Simulation summary

compound & symmetry & case & method & remark & result & lab value \\
\hline
β-BeI$_2$ & - & - & r²SCAN0 & - & cell volume per atom 35.4 Å3/atom & volume 33.01 Å³/atom (diffraction) \\
chalcopyrite As$_2$SnZn & - & - & B3LYP & - & cell volume per atom 26.8 Å3/atom & volume 25.04 Å³/atom (diffraction) \\
weissbergite (TlSbS2) & P-1 & - & B3LYP & it relaxed far from the starting structure & lattice parameter a 6.559 Å; unit cell dimension b 7.592 Å; c-axis lattice parameter 12.351 Å; unit-cell parameter α 104.82 deg; crystallographic angle β 95.31 deg; γ 112.14 deg & a = 6.123, b = 6.293, c = 11.838 Å (on the paper's own axes) \\
Y-124 (Ba$_2$Cu$_4$O$_8$Y) & - & - & optB86b-vdW, Reuss's bound, as under hydrostatic pressure & - & bulk modulus B$_0$ 112 GPa & bulk modulus 106 GPa (Birch equation fit to low-pressure data, with B'=39, neutron diffraction under pressure) \\
Be & P6$_3$/mmc & - & BEEF-vdW & the same as without the splitting, since it has no polar mode & highest zone-center phonon frequency with LO-TO splitting 708 1/cm & - \\
NiO & Fm-3m & - & r²SCAN0 & - & spin moment per Ni atom 1.72 μB & ordered moment 1.9 μB (rhombohedrally distorted rocksalt, antiferromagnetic, for Ni, 7.7 K, neutron powder diffraction) \\
cubic Laves phase Al$_2$Gd & - & - & B3LYP & - & lattice parameter a 7.970 Å & a = 7.9 Å (powder) \\
wolframite-type MgWO4 & P2/c & - & PBEsol & - & ΔE$_f$ -2.49 eV per atom & formation enthalpy -1517 kJ/mol (298 K, Kubaschewski's thermochemical tables) \\
BaY2CuO5 & Pnma & - & r²SCANh & - & cell volume per atom 13.6 Å3/atom & volume 13.64 Å³/atom (293 K, diffraction) \\
double perovskite NbO$_6$Sr$_2$Yb & - & - & HSE06+D3 & - & magnetic moment 0.10 μ_B/atom & - \\
fluorite-type H$_2$Lu & Fm$\bar{3}$m & - & r2SCAN & - & ΔE$_f$ -0.75 eV per atom & formation enthalpy -49.5 kcal/mol (from dissociation pressures) \\
CsCl-type CsI & - & - & PET-OMAD, Reuss's bound at 300 K, on a structure that the potential relaxed and DFT didn't & - & bulk modulus B$_0$ 10 GPa & bulk modulus 12.7 GPa \\
Ba$_3$Se$_9$Ta$_2$ & P2$_1$/c & - & HSE06 & - & calculated band gap 1.91 eV & band gap 1.6 eV (monoclinic Ba3TM2Se9 type, powder, 298 K, UV-vis diffuse reflectance) \\
B$_6$Ca$_{10}$Ge$_{16}$O$_{51}$ & Pba2 & with r2SCAN cell and atomic positions & HSE06 & - & calculated band gap 4.97 eV & - \\
Ce7Ni3 & P63mc & - & RPBE & - & orientation-averaged shear modulus G 17.2 GPa; polycrystalline elastic modulus E 43.4 GPa; effective isotropic Poisson ratio 0.260; c$_{11}$ 51.9 GPa; c$_{12}$ 19.3 GPa; c$_{13}$ 17.0 GPa & - \\
ISSc & Pmmn & after r2SCAN+rVV10 structural relaxation & QSGW & - & calculated direct gap E$_g$^dir 3.77 eV & - \\